Calculated properties

Crystal & Space group & System & Method & Remark & Theoretical minimum direct band gap [eV] & measured \\
\hline
CdZn5S4Se2 & P3m1 & +1.6% uniaxial strain along [1-100], other dimensions held & PBEsol+D3(BJ) & - & 1.093 & - \\
PbAl2HfO6 & I-42m & at 10 GPa & DFT (PBEsol) & - & 3.090 & - \\
InGa₃O₆ & Cm & -0.8% biaxial strain in the (100) plane & HSE06@PBE & - & 3.513 & In0.5Ga1.5O3 (alloy, monoclinic beta-Ga2O3 type (dominant), C2/m): band gap 4.55 eV (film) \\
Al₈AsPSb₆ & Amm2 & +3.6% shear strain between [001] and [100] & HSE06 hybrid DFT & - & 1.400 & - \\
W₂TeO₉ & Cmmm & +4.5% shear strain between [100] and [001] & HSE06@PBE & - & 3.057 & - \\
GaAlO₃ & Cm & -2.25% biaxial strain in the (100) plane & PBE0@PBE & - & 5.967 & GaAlO3 (alloy, R-3c): band gap 6.45 eV (film, XPS energy-loss onset) \\
t-ZrO₂ & - & -2% uniaxial strain along [110] & HSE06@PBE & - & 6.123 & ZrO2 (tetragonal, P42/nmc): smallest direct gap 5.87 eV (film, nanostructure, 5 nm layers in Al2O3 nanolaminate, Al2O3 absorption subtracted, optical transmission and reflection) \\
CdHgS₂ & P3m1 & - & B3LYP & - & 1.409 & - \\
InGaS₂ & R3m & - & HSE06@PBE & - & 1.639 & - \\
Na₂H₂SbI & Pm & - & PW91 & - & 1.008 & - \\
wurtzite GaN & P63mc & -1% uniaxial strain along [0001] & HSE06@PBE & - & 3.242 & unstrained GaN (2H, P63mc): band gap 3.39 eV (direct) \\
WMoTe₄ & - & 2D slab & HSE06@PBE & - & 1.676 & - \\
AgCuS & Cmcm & -2.4% biaxial strain in the (010) plane & DFT-LDA & doubtful: it relaxed to a cell whose proportions differ from the given one's by over 8% & 0.602 & unstrained AgCuS (room-temperature orthorhombic (beta), Cmc21): band gap 0.9 eV (optical diffuse reflectance) \\
YSc2AlN4 & C2/m & - & DFT-LDA & - & 1.112 & - \\
CaI₂ & - & 2D slab, on the lattice of PbI2 & LDA+SOC & - & 3.962 & - \\
Ge₃HfF₁₀ & Pmmm & - & DFT-LDA & - & 2.941 & - \\
WMoS₂Se₂ & P-6m2 & +1% uniaxial strain along [1-100] & optB88-vdW & - & 1.115 & WMoS2Se2 (alloy, P63/mmc): optical gap 1.74 eV (nanostructure, UV-Vis absorbance) \\
CaF2 & Pnma & - & PW91 & - & 7.531 & CaF2 (Fm-3m): smallest direct gap 12.1 eV (far-UV reflectance) \\
NaAuTe & P4/nmm & - & r²SCANh & - & 0.553 & - \\
GeSe & - & 2D slab, +1.2% uniaxial strain along a shortest lattice vector & DFT (PBE) & - & 0.893 & - \\
AlSb & - & +0.5% uniaxial strain along [111] & HSE06 hybrid DFT & - & 2.300 & unstrained AlSb (F-43m): smallest direct gap 2.22 eV (300 K) \\
AlH₃ & R-3c & -1.5% biaxial strain in the (10-10) plane & DFT (PBEsol) & - & 2.761 & unstrained AlH3 (R-3c): optical gap 3.72 eV (powder, UV-vis diffuse reflectance absorption edge) \\
zinc-blende CdTe & F-43m & - & HSE06 hybrid DFT & - & 1.552 & band gap 1.5 eV (zinc blende) \\
corundum-type Ga₂O₃ & - & -1% biaxial strain in the (11-20) plane & AM05 & - & 2.549 & unstrained Ga2O3 (α (corundum), R-3c): smallest direct gap 5.3 eV \\
θ-Al2O3 & C2/m & - & BLYP+D3(BJ) & - & 5.396 & Al2O3 (α, R-3c): band gap 8.8 eV (direct) \\
Cd6S2Se3Te & P31m & +2.4% uniaxial strain along [0001] & HSE06@PBE & - & 1.552 & - \\
TlSbO2 & P4mm & -2.25% biaxial strain in the (001) plane & GW (G0W0@PBE) & - & 1.999 & - \\
wurtzite InAs & P6₃mc & - & HSE03 & - & 0.272 & InAs (wurtzite, P63mc): band gap 0.44 eV (nanostructure, 300 K, polarized photocurrent spectroscopy) \\
SnSi7 & P-4m2 & - & DFT (PBE) & - & 0.364 & - \\
A-type La₂O₃ & - & -3% biaxial strain in the (11-20) plane & HSE06 hybrid DFT & - & 5.429 & La2O3 (C-form, Ia-3): optical gap 5.6 eV (film, onset of strong absorption, UV absorption edge) \\
W3MoO12 & I4mm & -3% biaxial strain in the (001) plane & HSE06@PBE & - & 1.974 & - \\
YGePI₂ & P-6m2 & at 6 GPa & r²SCAN+rVV10 & - & 0.396 & - \\